Computed values

2H delafossite CuAlO2, -3.6% biaxial strain in the (11-20) plane; DFT-r2SCAN (remark: without LO-TO splitting); maximum zone-center phonon frequency (no LO-TO splitting): 919 cm⁻¹; vs experimental value: unstrained CuAlO2 (delafossite, R-3m): highest zone-centre phonon 767 cm⁻¹ (powder, Raman spectroscopy)
tetragonal Zr2FeIn (P4/mmm); DFT-r2SCAN (remark: doubtful: it relaxed to a cell whose proportions differ from the given one's by over 8%; without LO-TO splitting); maximum zone-center phonon frequency (no LO-TO splitting): 202 cm⁻¹
Ag8CuNi (Cmmm), -1.5% biaxial strain in the (001) plane; DFT-r2SCAN (remark: without LO-TO splitting); maximum zone-center phonon frequency (no LO-TO splitting): 206 cm⁻¹
orthorhombic CaLu2O4 (Cmcm); DFT-r2SCAN (remark: without LO-TO splitting); maximum zone-center phonon frequency (no LO-TO splitting): 625 cm⁻¹
monoclinic Rb2SnHg2Te4 (C2/m); DFT-PBEsol (remark: without LO-TO splitting); maximum zone-center phonon frequency (no LO-TO splitting): 140 cm⁻¹
tetragonal NaMnSb (P4/nmm); DFT-PBEsol (remark: not the ground state; without LO-TO splitting); maximum zone-center phonon frequency (no LO-TO splitting): 194 cm⁻¹
RbKSb2S4 (C2), +1.6% biaxial strain in the (001) plane, other dimensions held; DFT-PBEsol (remark: without LO-TO splitting); maximum zone-center phonon frequency (no LO-TO splitting): 328 cm⁻¹
LaSc2F3At6 (Cm); rVV10 (remark: without LO-TO splitting); maximum zone-center phonon frequency (no LO-TO splitting): 272 cm⁻¹
RbNaLi2S2 (P4mm); DFT-PBEsol (remark: without LO-TO splitting); maximum zone-center phonon frequency (no LO-TO splitting): 436 cm⁻¹
PdAgO2 (Pmmm), +2% biaxial strain in the (001) plane; DFT-PBEsol (remark: without LO-TO splitting); maximum zone-center phonon frequency (no LO-TO splitting): 545 cm⁻¹
beta-BeO; DFT-r2SCAN (remark: without LO-TO splitting); maximum zone-center phonon frequency (no LO-TO splitting): 996 cm⁻¹; vs experimental value: BeO (bromellite, P63mc): highest zone-centre phonon 1097 cm⁻¹ (Raman)
wurtzite MgTe (P63mc), +0.75% biaxial strain in the (0001) plane; WC (remark: without LO-TO splitting); maximum zone-center phonon frequency (no LO-TO splitting): 257 cm⁻¹
trigonal NaHf2N3 (P-3m1), +1% biaxial strain in the (0001) plane, other dimensions held; BLYP (remark: without LO-TO splitting); maximum zone-center phonon frequency (no LO-TO splitting): 604 cm⁻¹
tetragonal InHCl (I4/mmm), at 6 GPa; DFT-HSE06 (remark: doubtful: two programs disagree under PBEsol; without LO-TO splitting); maximum zone-center phonon frequency (no LO-TO splitting): 4303 cm⁻¹
LaAlCl6 (Fm-3m); DFT-r2SCAN (remark: without LO-TO splitting); maximum zone-center phonon frequency (no LO-TO splitting): 355 cm⁻¹
rhombohedral CaAgSeCl (R-3m); rVV10 (remark: without LO-TO splitting); maximum zone-center phonon frequency (no LO-TO splitting): 243 cm⁻¹
tetragonal Ti4Ni4In2BiSb (I-4), -1.5% biaxial strain in the (001) plane, other dimensions held; DFT-HSE06 (remark: without LO-TO splitting); maximum zone-center phonon frequency (no LO-TO splitting): 283 cm⁻¹
tetragonal Ag3Pt4Zn (I4/mmm), on the lattice of Mg3Pt4Zn; PET-OMAD-S (machine-learned potential) (remark: without LO-TO splitting); maximum zone-center phonon frequency (no LO-TO splitting): 227 cm⁻¹
orthorhombic KAuS (Pnma); DFT-r2SCAN (remark: without LO-TO splitting); maximum zone-center phonon frequency (no LO-TO splitting): 334 cm⁻¹
cubic Zn2PbO4 (Fd-3m); HSE12 (remark: without LO-TO splitting); maximum zone-center phonon frequency (no LO-TO splitting): 674 cm⁻¹
tetragonal Zr2TiRh (P4/mmm); MACE-MPA-0 (machine-learned potential) (remark: without LO-TO splitting); maximum zone-center phonon frequency (no LO-TO splitting): 208 cm⁻¹
cubic MgHfNiZn (F-43m); PET-OMat-S (machine-learned potential) (remark: without LO-TO splitting); maximum zone-center phonon frequency (no LO-TO splitting): 272 cm⁻¹
rhombohedral InAl4P4As (R3m); PET-OMat-S (machine-learned potential) (remark: without LO-TO splitting); maximum zone-center phonon frequency (no LO-TO splitting): 455 cm⁻¹
rhombohedral HgZnSSe (R3m), -1.5% biaxial strain in the (0001) plane, other dimensions held; Stillinger-Weber (force field) (remark: without LO-TO splitting); maximum zone-center phonon frequency (no LO-TO splitting): 436 cm⁻¹